tetragonal BaC2 (I4/mmm, No. 139)
functional: PBE+D3
lattice parameter a: 4.350 Å
unit-cell edge length c: 7.196 Å
measured: a = 4.4, c = 7.06 Å (C11 type)

Bi3(TeO6)(BO3) (P63, No. 173)
functional: optB86b-vdW
lattice parameter a: 8.837 Å
unit-cell edge length c: 5.810 Å
measured: a = 8.751, c = 5.898 Å (293 K, diffraction)

antifluorite Li2Te
functional: optB86b-vdW
lattice parameter a: 6.490 Å
measured: a = 6.517 Å

thortveitite-type Mn2P2O7 (C2/m, No. 12)
functional: r2SCAN+D4
lattice parameter a: 6.619 Å
unit-cell parameter b: 8.539 Å
unit-cell edge length c: 4.531 Å
crystallographic angle β: 102.69 degrees
measured: a = 6.62, b = 8.578, c = 4.538 Å (powder, 296 K, X-ray diffraction, on the paper's own axes)

hcp Tm (P63/mmc)
functional: BEEF-vdW
lattice parameter a: 3.553 Å
unit-cell edge length c: 5.526 Å
measured: a = 3.54, c = 5.55 Å (hcp, 298 K)

K2Sn2S5 (C2/c, No. 15)
functional: rev-vdW-DF2
lattice parameter a: 11.103 Å
unit-cell parameter b: 7.728 Å
unit-cell edge length c: 11.655 Å
crystallographic angle β: 107.96 degrees

Sb2O3 (Fd-3m)
functional: vdW-DF-cx
lattice parameter a: 11.055 Å
measured: a = 11.152 Å (senarmontite, cubic, 299 K)

Na2O (Fm-3m)
functional: r2SCANh
lattice parameter a: 5.481 Å
measured: a = 5.56 Å (cF12)

antifluorite Li2Se (Fm-3m, No. 225)
functional: HSEsol
lattice parameter a: 5.939 Å
measured: a = 6.005 Å (antifluorite)

Tl2O (R-3m, No. 166)
functional: MS2
lattice parameter a: 3.504 Å
unit-cell edge length c: 37.853 Å
measured: a = 3.516, c = 37.67 Å (trigonal)

malayaite (CaSnSiO5)
functional: DFT (PBE)
lattice parameter a: 6.798 Å
unit-cell parameter b: 8.981 Å
unit-cell edge length c: 7.264 Å
crystallographic angle β: 113.69 degrees
measured: a = 6.668 Å (X-ray diffraction, on the paper's own axes)

Na3AlF6 (P21/c)
functional: r2SCANh
lattice parameter a: 5.340 Å
unit-cell parameter b: 5.571 Å
unit-cell edge length c: 9.336 Å
crystallographic angle β: 124.57 degrees
measured: a = 5.392, b = 5.601, c = 7.756 Å (monoclinic alpha phase, powder, 5 K, P21/n setting, neutron diffraction, on the paper's own axes)

Zr5Sn3 (P63/mcm, No. 193)
functional: HSE06+D3
lattice parameter a: 8.361 Å
unit-cell edge length c: 5.660 Å
measured: a = 8.461 Å (Mn5Si3 type)

zircon-type ErVO4
functional: B3LYP
lattice parameter a: 7.120 Å
unit-cell edge length c: 6.282 Å
measured: a = 7.103, c = 6.305 Å (zircon)

lillianite Pb3Bi2S6
functional: PBE0
remark: it relaxed far from the starting structure
lattice parameter a: 4.103 Å
unit-cell parameter b: 13.520 Å
unit-cell edge length c: 20.777 Å
measured: a = 4.09, b = 13.58, c = 20.51 Å (diffraction, on the paper's own axes)

lacunar spinel GaV4S8 (F-43m, No. 216)
functional: AM05
lattice parameter a: 9.521 Å
measured: a = 9.661 Å (diffraction)

NdPO4 (P21/c, No. 14)
functional: DFT (PBEsol)
lattice parameter a: 6.378 Å
unit-cell parameter b: 6.963 Å
unit-cell edge length c: 8.110 Å
crystallographic angle β: 126.02 degrees
measured: b = 6.956 Å (powder X-ray diffraction, on the paper's own axes)

hexagonal La2O2S
functional: B3LYP
lattice parameter a: 4.091 Å
unit-cell edge length c: 7.040 Å
measured: a = 4.051, c = 6.943 Å (A-type rare earth oxide)

TmAu2 (I4/mmm, No. 139)
functional: optB88-vdW
lattice parameter a: 3.694 Å
unit-cell edge length c: 8.972 Å
measured: a = 3.644, c = 8.896 Å (diffraction)

Bi4GeTe7 (P-3m1)
functional: hybrid DFT (HSE06)
lattice parameter a: 4.361 Å
unit-cell edge length c: 25.281 Å
measured: a = 4.356, c = 23.928 Å (powder X-ray diffraction)

Tl4Nb2S11 (P-1, No. 2)
functional: DFT (r2SCAN)
lattice parameter a: 7.961 Å
unit-cell parameter b: 9.014 Å
unit-cell edge length c: 13.327 Å
angle between the b and c axes: 72.20 degrees
crystallographic angle β: 89.06 degrees

rock-salt BaSe
functional: DFT (r2SCAN)
lattice parameter a: 6.647 Å
measured: a = 6.59 Å (rock salt)

Ir2S3 (Pbcn, No. 60)
functional: vdW-DF3-opt2
lattice parameter a: 8.493 Å
unit-cell parameter b: 6.037 Å
unit-cell edge length c: 6.169 Å

Cu12Sb4S13 (I-43m)
functional: DFT (PBEsol)
lattice parameter a: 10.186 Å
measured: a = 10.327 Å (tetrahedrite)